Computed values

When Hf1 O3 Sn1 [P21/m, no. 11] (at the lattice parameters of PbHfO3) is calculated with TPSSh, the calculated band gap is 2.7 eV.
We ran DFT-PBEsol on ordered Mg0.2Hg0.4Zn0.4Se [I-4m2, no. 119] and found that its elastic Debye temperature is 195.8 K.
We ran DFT (r2SCAN) on Ni1 Ru2 W1 [P4/mmm, no. 123] (+1% [001] uniaxial strain) and found that its calculated band gap is 0.0 eV.
When Cu2SiS2Te [Imm2] (at 16 GPa) is calculated with DFT (r2SCAN) (remark: doubtful), the static permittivity is 11.
When RbScC2S2O4 [P-1] is calculated with DFT-PBEsol, the transverse speed of sound in a polycrystal is 2.266 km/s and the elastic Debye temperature is 287.3 K.
When Co5AlIn2 [I4/mmm] is calculated with MACE-MPA-0 (machine-learned potential) (remark: doubtful: the cell and its end members may not have kept one structure), the energy of mixing from Co5Al3 and Co5In3 in the Im-3m structure is 56.73 meV/atom.
When MgHg3S3Te [Pmn21] (on the lattice of CdHg3S3Te) is calculated with DFT (r2SCAN) (remark: without LO-TO splitting), the top optical phonon is 323 cm-1.
We ran PET-OMAD-S (machine-learned potential) on C1 N5 V2 W4 [P3m1, no. 156] and found that its shear modulus (Hill average) is 179.8 GPa, its Young's modulus (Hill average) is 459.6 GPa, its elastic constant C11 is 578.8 GPa, its elastic constant C12 is 240.6 GPa, its elastic constant C13 is 219.3 GPa and its elastic constant C33 is 587.7 GPa.
When ordered In0.75Ga0.25P0.5Sb0.5 [Cm, no. 8] is calculated with DFT-PBEsol, the bulk modulus is 55 GPa.
When ordered In0.2Ga0.6Al0.2As0.4Sb0.6 [Cm, no. 8] is calculated with DFT (r2SCAN), the lowest optical phonon at the zone centre (negative if imaginary) is 42.10 cm⁻¹.
When Hf1 In1 Pt2 [P4/mmm, no. 123] is calculated with SOGGA, the density of states within about 0.2 eV of the Fermi level is 0.470 states/eV per atom and the mean Fermi velocity is 4.944 10⁵ m/s.
We ran DFT-PBEsol on ordered CaSe0.5Te0.5 [R-3m, no. 166] and found that its volume is 28 Å³/atom.
When F3 Mo1 Na3 O3 [R3, no. 146] ((0001) biaxial strain, ε = -4.5%) is calculated with DFT (r2SCAN), the volume is 13 Å³/atom. In experiments on unstrained F3 Mo1 Na3 O3 (R3), the volume is 13.31 Å³/atom (diffraction).
When As1 Br1 Sr2 [R-3m, no. 166] is calculated with DFT-PBEsol (remark: without LO-TO splitting), the top optical phonon is 158 cm-1.
When Ni3 Sn4 [C2/m, no. 12] (under +1.2% shear between [010] and [100]) is calculated with PET-OMat-S (machine-learned potential), the energy relative to the unstrained cell is 0.341 meV/atom and the shear stress is 0.498 GPa.
When L12 TiPt3 (at 12 GPa) is calculated with PET-OMat-S (machine-learned potential) (remark: without LO-TO splitting), the top optical phonon is 192 cm-1.
When Ba2 Hf1 O1 S3 [Immm, no. 71] is calculated with PBEsol+U, the calculated smallest direct gap is 1.551 eV.
We ran DFT (LDA) on ordered BaZn2AlSi0.5Ge0.5 [Amm2, no. 38] and found that its energy of formation is -0.3 eV/atom.
We ran r²SCAN+D3(BJ) on H2 Hg2 O3 [P-3m1, no. 164] (remark: without LO-TO splitting) and found that its top optical phonon is 3748 cm-1.
We ran DFT (r2SCAN) on RbScIn2I6 [R3] (on the lattice of RbYIn2I6) and found that its mean distance to the nearest neighbour is 3.097 Å and its mean distance from the Sc site to its 6 nearest neighbours is 2.924 Å.
When Ga1 O1 [Immm, no. 71] (at 2 GPa) is calculated with DFT-PBEsol, the volume is 13 Å³/atom.
When C1 Hf1 N3 Ta3 [Pm-3m, no. 221] is calculated with DFT-PBEsol, the bulk modulus is 336 GPa.
When Hg1 W8 [I4/mmm, no. 139] is calculated with r²SCAN+SOC, the volume is 16 Å³/atom.
We ran r²SCAN+SOC on Nb8Ag3Pd [C2/m] and found that its volume is 17 Å³/atom.